First-principles data

Crystal; Symmetry; Case; Functional; Result; experimental value
alpha-molybdenum trioxide; -; element: O; r2SCAN+U; surface oxygen vacancy formation energy 2.64 eV; -
(116)-oriented LaMgSi2 surface; I41/amd, #141; -; r2SCAN meta-GGA; surface energy 1.0 J/m²; -
(10-12)-oriented Rh3Zn2Sb surface; P-3m1, #164; -; r2SCAN meta-GGA; vacuum work function 4.8 eV; -
V8N; P42/mnm, #136; -; r2SCAN+rVV10; net magnetic moment μ 0.0 Bohr magnetons per atom; -
Cs3ScSe3; C2/m, #12; -; r2SCAN meta-GGA; heat of formation -1.7 eV per atom; -
In2S3 (indium sulfide); I41/amd, #141; -; HSE06 hybrid DFT; net magnetic moment μ 0.0 Bohr magnetons per atom; -
NaU3O8; P-62m; -; r2SCAN meta-GGA; "density 8.29 g/cc; E_hull (compound itself excluded from the hull) 18 meV/atom; crystal binding energy relative to isolated atoms 6.70 eV per atom"; -
MgZnS2; Pna21, #33; put: acceptor, on: anion, density: 19, kelvin: 700, level: hse06-edges; py-sc-fermi, on r2SCAN's energies with HSE06's band edges; "log10 of the free hole concentration in cm⁻³ at 700 K 11.4; electron chemical potential at 700 K measured from the top of the valence band 1.29 eV"; -
(0001)-oriented delta-tungsten mononitride surface; P-6m2, #187; -; r2SCAN meta-GGA; surface energy 0.1 J/m²; -
Ca2ScPt7As3; I-4m2; (001) surface; RPBE; DFT-RPBE adsorption energy Ead of molecularly adsorbed O2 -3.13 eV; -
(101)-oriented Pd6B surface; C2/c, #15; -; DFT (PBEsol); surface energy 1.8 J/m²; -
BaCrO4; Pnma; -; r2SCAN+rVV10; heat of formation -2.6 eV per atom; formation enthalpy -1446 kJ/mol (298 K)
YPd5P; P4/mmm, #123; -; r2SCAN meta-GGA; average volume per atom 16 Å³ per atom; -
Hf2AgN; P63/mmc; -; r2SCAN meta-GGA; "shear modulus μ 63 GPa; modulus of elasticity 167 GPa"; -
Mg2C3 (magnesium sesquicarbide); Pnnm, #58; Li interstitial; the study of a defect (r2SCAN, against HSE06's band edges); "defect formation energy for a midgap Fermi level, minimized over the allowed atomic chemical potentials 0.36 eV; interstitial formation energy at mid-gap (elemental reference) 0.14 eV"; -
Pr3NbO4Br6; P63/m, #176; -; r2SCAN+rVV10; "density 5.68 g/cc; E_hull (compound itself excluded from the hull) 9 meV/atom"; -
HgCdSeS; R3m; (01-18) surface; band alignment in G0W0 (on r2SCAN's bands); "G0W0 ionization potential 6.24 eV; E_vac − E_CBM (G_0W_0) 5.62 eV"; -
ZnSiSb2; I-42d; -; r2SCAN meta-GGA; incompressibility 57 GPa; -
LuAG (LuAG); -; -; r2SCAN meta-GGA; "shear modulus μ 116 GPa; modulus of elasticity 291 GPa"; shear modulus 115 GPa (single crystal, from single-crystal elastic constants), Young's modulus 287 GPa (single crystal, from single-crystal elastic constants)
Ta44CrB90; C2/m, #12; -; r2SCAN meta-GGA; heat of formation -0.7 eV per atom; -
Na2SiO3 (sodium metasilicate); Cmc21, #36; -; HSEsol; net magnetic moment μ 0.0 Bohr magnetons per atom; -
Bi2VO5; Ama2, #40; -; r2SCAN+rVV10; average volume per atom 14 Å³ per atom; -
Li2Ni3AlO6; C2, #5; -; r2SCAN meta-GGA; "max. atomic moment 1.60 μ_B; saturation magnetization 0.00 T; energy advantage of parallel spin alignment over the best alternative arrangement -89 meV per magnetic atom"; -
Hf3Nb2Al3; P63/mcm, #193; -; r2SCAN meta-GGA; average volume per atom 19 Å³ per atom; -